Cs2Pb2Cl3Br3 (P4mm) was studied in PBEsol, where its atomic volume equals 38.0 Å3/atom. Within SevenNet-l3i5 (machine-learned potential), trigonal LaYO₃ (P3m1) is found to have an atomic volume of 15.3 Å3/atom. Within PBE+D3(BJ), CuO (P63/mmc) (at 1.5 GPa) is found to have an atomic volume of 12.2 Å3/atom. Experiment gives CuO (C2/c) at ambient pressure a volume of 10.13 Å³/atom (diffraction). orthorhombic NaZnHCl₂ (Pmmm) (under 20 GPa pressure) was studied in PET-OMat-S (machine-learned potential), where its atomic volume equals 13.4 Å3/atom. tetragonal Rb₃FeF₆ (I4/mmm) was studied in PET-OMat-S (machine-learned potential), where its atomic volume equals 20.7 Å3/atom. rhombohedral TaSiC₂ (R3m) was studied in PET-OMAD-S (machine-learned potential), where its atomic volume equals 12.2 Å3/atom. Within PBEsol, orthorhombic ordered Mg₀.₄Zn₀.₆O (Imm2) is found to have an atomic volume of 11.8 Å3/atom. monoclinic InTe (C2/m) was studied in PBE+D3(BJ), where its atomic volume equals 30.5 Å3/atom. Measurements on InTe (Fm-3m) find a volume of 29.22 Å³/atom (diffraction).